compound, space group, system, method, calculated E_g [eV], expt.
GeSi₁₁, P3m1, -, HSE, 1.1, -
Ta₂NbVO₁₀, Pm, +2% uniaxial deformation along [100], GGA-PBE, 1.4, -
CuPt-ordered GaAlAs₂, R3m, -, HSE06@PBE, 1.6, -
BaSrV₂O₆, P6̄m2, -, GGA-PBE, 0.0, -
Rb₂HgF₄, I4/mmm, at 1 GPa, HSE06@PBE, 3.6, -
TiWAs₂, Imm2, "biaxial ε_∥ = +1%, (010) plane", optB88-vdW, 0.0, -
NbFeSb, F-43m, +4.5% uniaxial strain along [001], WC, 0.4, unstrained NbFeSb (F-43m): band gap 0.41 eV (room-temperature FTIR reflectance)
InGaN2, P3m1, -1.5% uniaxial strain along [1-100], HSE06@PBE, 1.3, "In0.5Ga0.5N (alloy, wurtzite, P63mc): band gap 1.75 eV (film, 295 K, optical absorption)"